Crystal; Symmetry; System; Method; Remark; Calculated lowest direct bandgap [eV]; experiment
ZnPbSSe; P3m1, No. 156; -; HSE06@PBE; -; 2.139; -
CdZnSc4O8; F-43m; -; DFT-PBE; -; 2.943; -
zinc-blende aluminium phosphide; F-43m, No. 216; -; PBE0; -; 4.921; smallest direct gap 3.56 eV (300 K)
HfSSe; P2/m; -; HSE06@PBE; -; 1.462; -
Bi4S3Te3; -; 2D form; PBE+D3(BJ); -; 0.777; -
Mg3SSeTe; P3m1, No. 156; -; GW (G0W0 from PBE); -; 2.659; -
rutile HfO2; P42/mnm; -; RPBE; -; 3.887; HfO2 (monoclinic, P21/c): smallest direct gap 5.61 eV (powder, 300 K, diffuse reflectance)
ScGa2AlN4; P3m1, No. 156; -; DFT (LDA); -; 2.447; -
lithium metaborate (LiBO2); P2_1/c, No. 14; -; HSE06@PBE; -; 7.450; optical gap 7.56 eV (vacuum-UV transmission cutoff)
K2NiAs2; Cmcm, No. 63; -; PW91; doubtful: the gap is so narrow that the bands may be crossed or inverted; 0.135; -
In2AlPAs2; Cm, No. 8; P = 1.5 GPa; DFT-PBEsol; -; 0.874; -
MgZn5O6; P-3m1, No. 164; uniaxially strained by -1% along [11-20]; WC; -; 1.522; -
perovskite cesium cadmium fluoride; -; -; hybrid DFT (HSE06); -; 6.774; -
zinc-blende aluminum nitride; -; -; HSE06@PBE; -; 5.353; AlN (F-43m): smallest direct gap 5.93 eV (film, spectroscopic ellipsometry)
AlB3N3P; Pmm2; -; hybrid DFT (HSE06); -; 2.584; -
In2GaAlN4; P3m1, No. 156; P = 12 GPa; HSE06@PBE; -; 1.845; -